Formula; Space group; System; Theory; Remark; Result; observed
antiperovskite Ba₃SnO; Pm3̄m, cubic; -; r2SCAN+rVV10; -; volume 32.1 A^3/atom; volume = 32.34 Å³/atom (diffraction)
Y3CNF2; R3m; -; r²SCAN; -; volume 14.8 A^3/atom; -
β-gallium(II) sulfide; -; (0001)-oriented surface; band alignment in G0W0 (on r2SCAN's bands); -; E_vac − E_VBM at the G0W0 level 6.70 eV; GaS (P63/mmc): ionisation energy = 6.5 eV
NbO(AsO₄); C2, monoclinic; -; r2SCAN+D4; -; "mass density 4.71 g/cm³; energy relative to competing phases 12 meV/atom"; -
CsCl-type potassium bromide; -; -; r²SCAN; -; net magnetic moment μ 0.00 μB/atom; -
high-k/metal gate stack (TiC, 2.1 nm HfO₂, 0.5 nm SiO₂ IL) with 1 Al at the cap plane, 3 atom(s) missing from the O plane, 4 missing from the contact plane and 3 N + 1 O present in the second plane; -; -; Tsu-Esaki tunnelling with the PBEsol/HSE06 barrier and PBEsol band mass; -; log10 of the gate leakage J_leak -6.86 A/cm²; -
Ce₂BCN; Cmcm, orthorhombic; -; r2SCAN+rVV10; -; "maximum on-site magnetic moment 0.28 μ_B; saturation magnetisation μ_0M_s 0.06 T; magnitude of the spin polarisation of the Fermi-level density of states 52 %; lowest energy among non-FM spin configurations, referenced to FM -1 meV per magnetic atom"; -
EuCd₂As₂; P3̄m1, trigonal; -; r2SCAN+rVV10; the magnetic order is undecided; net magnetic moment μ 1.40 μB/atom; saturation moment per atom = 1.4 μB (trigonal layered, 4 K, magnetometry)
Y₂Ni₂In; Cmmm, orthorhombic; -; r²SCAN; -; "mass density 6.70 g/cm³; energy relative to competing phases -37 meV/atom; cohesive energy 4.53 eV per atom; DOS at E_F 0.53 per eV per atom"; -
ThSiTe; Imm2, orthorhombic; -; r2SCAN+rVV10; -; net magnetic moment μ 0.00 μB/atom; -
Cl/As-terminated Ge(111) (Cl:As = 2:1, ε = +3%); -; -; VASP (PBE); -; grafting energy E_graft -0.325 eV per site; -
Rh₃Pd on Ir-covered Pt(111) with an applied strain of −1% at 150 °C; -; -; our DFT code (PBE); -; "d-band centre (ε_d) -1.91 eV; energy of the most favorable exchange with the second layer 0.05 eV; energy change upon adsorption of CO -1.99 eV; C–O stretching mode of atop-bound CO 2024 cm⁻¹"; -